Compound & Space group & System & Functional & Remark & Result & measured \\
\hline
Zn$_{3}$MgO$_{4}$ & #8 & -1% uniaxial strain parallel to [001] & SevenNet-l3i5 (machine-learned potential) & - & energy relative to the unstrained cell 0.429 meV/atom; uniaxial stress, positive in tension -1.103 GPa & - \\
ZnCdSeTe & #156 & -4.5% strain along the [1$\bar{1}$00] axis, no transverse cell relaxation & PET-MAD-S 1.6 (machine-learned potential) & without LO-TO splitting & top optical phonon 214 cm-1 & - \\
AlMnBi$_{2}$O$_{6}$ & #123 & - & LDA & doubtful & density of states at the Fermi level 0.345 states/eV per atom; largest spin moment on one atom 2.457 μB & - \\
NbTiGe$_{2}$ & #65 & - & MACE-MPA-0 (machine-learned potential) & without LO-TO splitting & top optical phonon 254 cm-1 & - \\
3C-silicon carbide & #216 & - & PBE & - & shear modulus (Hill average) 186.9 GPa; Young's modulus (Hill average) 433.6 GPa; elastic constant C11 383.4 GPa; elastic constant C12 126.8 GPa; elastic constant C44 240.6 GPa & shear modulus = 186 GPa (β), Young's modulus = 400 GPa (β, ceramic), C11 = 390 GPa (cubic), C12 = 142 GPa (zinc blende (3C, beta), quoted earlier experiment), C44 = 252 GPa (β (zincblende)) \\
SnCdNa$_{2}$ & #194 & - & PET-OMat-S (machine-learned potential) & - & lowest optical phonon at the zone centre (negative if imaginary) 17.01 cm⁻¹ & - \\
Li2H2OS & Pm & - & PBE+D3(BJ) & - & energy of formation -1.15 eV/atom & - \\
AlInN$_{2}$ & #187 & - & LDA & - & calculated band gap 0.73 eV & Al0.5In0.5N (alloy, wurtzite, P63mc): optical gap = 2.56 eV (film, sputtered on sapphire, degenerate n-type 10^20-10^21 cm-3, Burstein-Moss shifted) \\
PbBPF$_{10}$ & #189 & in the BaBPF$_{10}$ lattice & PBE0@PBE & - & calculated smallest direct gap 8.482 eV & - \\
β-V2N & P-31m & +0.5% uniaxial strain along [11-20] & PBEsol & - & volume 10.3 Å³/atom & - \\
alpha-hafnium & - & (10$\bar{1}$0) plane strained biaxially by +1.5%, remaining dimensions unchanged & r2SCAN & - & density of states within about 0.2 eV of the Fermi level 0.678 states/eV per atom; mean Fermi velocity 4.535 10⁵ m/s; energy relative to the unstrained cell 7.853 meV/atom; mean in-plane stress, positive in tension 3.693 GPa & - \\
infinite-layer FeCaO$_{2}$ & #123 & - & RPBE & - & density of states within about 0.2 eV of the Fermi level 0.444 states/eV per atom; mean Fermi velocity 3.412 10⁵ m/s; spin polarisation near the Fermi level -67.25 %; largest spin moment on one atom 2.773 μB & - \\
soda niter (sodium nitrate) & - & P = 4 GPa & PBEsol & - & volume 11.1 Å³/atom & NaNO3 (R-3c) at ambient pressure: volume = 12.50 Å³/atom (diffraction) \\
V$_{3}$Na$_{2}$S$_{6}$Te & #189 & - & PET-OMat-S (machine-learned potential) & - & volume 19.2 Å³/atom & - \\
Ni$_{4}$Si$_{3}$Ge & #6 & (010) plane strained biaxially by -3.6%, remaining dimensions unchanged & MACE-MPA-0 (machine-learned potential) & - & energy relative to the unstrained cell 40.28 meV/atom; mean in-plane stress, positive in tension -15.70 GPa & - \\
SrAl2ZrO6 & P4/mmm & - & r2SCAN & - & hole mass (harmonic mean over directions) 0.811 m_e & - \\
Sn2S3Se & Cm & at 6 GPa & LDA & - & calculated band gap 0.42 eV & - \\
ScAlN2 & P3m1 & at 20 GPa & r2SCAN & - & mean electron mass 0.52 m_e & - \\
L10 NiCu & P4/mmm & - & PBE & - & mean Fermi velocity 3.068 10⁵ m/s & - \\
Zr$_{3}$Si$_{3}$N$_{8}$ & #6 & - & PBE0@PBE & - & calculated smallest direct gap 3.823 eV & - \\
BST50 (BaSrTi$_{2}$O$_{6}$) & #8 & - & r2SCAN & - & volume 12.5 Å³/atom & - \\
tetragonal SRO & #140 & +1.2% uniaxial strain parallel to [110] & LDA & - & mean transverse strain -0.400 % & - \\
Sn2WMoS8 & Pmm2 & +1.5% uniaxial strain along [100] & PBE+D3(BJ) & - & longest distance from Mo to its first shell of neighbours 2.437 Å; mean transverse strain -0.251 % & - \\
Sn$_{5}$Si$_{3}$ & #160 & - & PET-OMat-S (machine-learned potential) & - & volume 30.1 Å³/atom & - \\
SnSi6C7 & R3m & +1% biaxial strain in the (0001) plane & PBEsol & - & mean electron mass 0.39 m_e & - \\
Co$_{2}$Rb$_{3}$O$_{4}$ & #63 & - & PBE+U & - & energy of formation -1.45 eV/atom & - \\
Hf3Si3N8 & R-3m & - & PET-OMAD-S (machine-learned potential) & without LO-TO splitting & top optical phonon 878 cm-1 & - \\
AlInO$_{3}$ & #161 & +0.5% (10$\bar{1}$0) biaxial strain & SevenNet-0 (machine-learned potential) & - & energy relative to the unstrained cell 0.436 meV/atom; mean in-plane stress, positive in tension 1.327 GPa & - \\
ZrHfSi$_{2}$O$_{8}$ & #25 & P = 7.5 GPa & PET-OMat-S (machine-learned potential) & - & volume 10.0 Å³/atom & - \\
NbSi$_{2}$C$_{3}$ & #119 & -3% uniaxial strain parallel to [001] & LAK & - & density of states within about 0.2 eV of the Fermi level 0.417 states/eV per atom & - \\
Zn2SeTe & P2 & +1.2% biaxial strain in the (100) plane & PBEsol & - & volume 22.9 Å³/atom & - \\
rock-salt niobium carbide & - & - & optB86b-vdW & without LO-TO splitting & top optical phonon 532 cm-1 & zone-centre TO phonon = 17 THz (zone-centre optical mode, TO and LO not distinguished) \\